Calculated properties

Crystal & Space group & System & Method & Result & experimental value \\
\hline
V4ReSi3 & I4/mcm & - & r2SCAN & bulk elastic modulus 224 GPa & - \\
LuY2ScGa2Sb2O14 & C2/m & - & r2SCAN & ΔE_f -2.8 eV atom⁻¹ & - \\
CuCaO2 & C2/m, No. 12 & - & r2SCAN+U & mass density 4.64 g/cm^3; formation energy with respect to competing phases 47 meV atom⁻¹ & - \\
Sr2MnO4 & I4/mmm & - & PBEsol+U & static dielectric constant 22 & - \\
TiP2O7 & Pc & start: r²SCAN & G₀W₀@r2SCAN & minimum over k of E_c(k) − E_v(k) in r2SCAN-based G0W0 6.49 eV; minimum direct gap minus fundamental gap from G0W0 on top of r2SCAN 0.02 eV & - \\
BPSe4 & I222, No. 23 & - & r2SCAN+rVV10 & volume per atom 25 A^3/atom & - \\
Ga2AgAsP4 & I-42m, No. 121 & - & HSE06+D3 & total magnetic moment per atom 0.0 μ_B/atom & - \\
Li2NiGe3O8 & P4332 & - & r2SCAN+U & theoretical electronic band gap 3.7 eV & - \\
NbHf4N5 & I4/m, No. 87 & - & r2SCAN & bulk elastic modulus 287 GPa & - \\
Ru3HfDy2 & P4/mmm, No. 123 & - & PBEsol & volume per atom 18 A^3/atom & - \\
CrAlO3 & R3c, No. 161 & temperature: 600 & Boltzmann equation in r2SCAN+U & average frequency-normalised phonon broadening at 600 K from r2SCAN+U Boltzmann transport calculations 1.52 %; proportion of κ_lat due to intermode phonon tunnelling at 600 K (Boltzmann transport, r²SCAN+U) 4.47 % & - \\
PdNiSi2 & Pmc21, No. 26 & - & r2SCAN & total magnetic moment per atom 0.0 μ_B/atom & - \\
Hf3YC4 & Pm-3m, No. 221 & - & r2SCAN & theoretical electronic band gap 0.0 eV & - \\
LiSiC & P-3m1, No. 164 & - & r2SCAN & volume per atom 13 A^3/atom & - \\
BeK4P14 & P1, No. 1 & - & LAK & total magnetic moment per atom 0.0 μ_B/atom & - \\
AlTiOs2 & P63/mmc, No. 194 & - & r2SCAN & mass density 12.08 g/cm^3; formation energy with respect to competing phases 370 meV atom⁻¹; cohesion energy 6.42 eV atom⁻¹; D(E_F) 0.78 per eV per atom & - \\
GeSeS & I-42d, No. 122 & - & PBEsol & volume per atom 50 A^3/atom & - \\
Mo2B & I4/m & (112) surface & r2SCAN & workfunction 3.9 eV & - \\
NaFe3S2O14H6 & C2, No. 5 & - & r2SCAN+U & ΔE_f -1.5 eV atom⁻¹ & - \\
SnIn3MgP5 & Cm, No. 8 & - & r2SCAN+rVV10 & bulk elastic modulus 67 GPa & - \\
Hg4TiZr2Hf & P4/mmm, No. 123 & - & PBEsol & volume per atom 20 A^3/atom & - \\
IrCa3O6 & R-3, No. 148 & - & r2SCAN & total magnetic moment per atom 0.0 μ_B/atom & - \\
sodium vanadium trioxide & R-3, No. 148 & - & HSE06 & theoretical smallest direct band-gap energy E_g,dir 4.09 eV & NaVO3 (C2/c): band gap 3.1 eV (powder, 295 K, diffuse reflectance) \\
W3Er2O12 & Ia-3d, No. 230 & - & PBE0 & static dielectric constant 7 & - \\
TaAgSi2O7 & P4bm, No. 100 & - & r2SCAN & volume per atom 14 A^3/atom & - \\
Mo2V2O11 & Pmn21, No. 31 & - & r2SCAN+U, of the electrons alone, at long wavelengths & birefringence δ 0.605; RI 2.307 & - \\
InCdPS & P3m1, No. 156 & temperature: 300 & Boltzmann equation in PET-MAD, on a structure that the potential relaxed and DFT didn't & average lattice thermal conductivity at room temperature from the Boltzmann transport equation with a machine-learned potential 14.18 W/m·K; maximum directional lattice thermal conductivity κ_lat at room temperature (BTE with MLIP force constants) 15.80 W/m·K; min. principal κ_L (300 K, BTE, MLIP) 10.95 W/m·K; lattice thermal conductivity anisotropy ratio κ_max/κ_min at room temperature (BTE, machine-learned potential) 1.44; isotropic average of κ_l at room temperature in the absence of isotopic disorder (MLFF-based Boltzmann transport calculation) 14.67 W/m·K; average phonon linewidth as a percentage of frequency at room temperature from a BTE calculation with a machine learning potential (MLP) 0.73 % & - \\
Nb5SiSb2 & I4/mcm, No. 140 & - & r2SCAN+rVV10 & total magnetic moment per atom 0.0 μ_B/atom & - \\
RuMoB4 & Pmmn, No. 59 & - & PBEsol & electrical resistivity of a square nanowire 8 nm wide at room temperature 10.7 uOhm cm & - \\
Ti3O5 & Cmcm & - & r2SCAN+U & bulk elastic modulus 186 GPa & - \\
K3Ta3O12B2 & P-62m, No. 189 & - & r2SCAN & total magnetic moment per atom 0.0 μ_B/atom & - \\
Sr2ZrTiB4O12 & P-1, No. 2 & - & r2SCAN & volume per atom 12 A^3/atom & - \\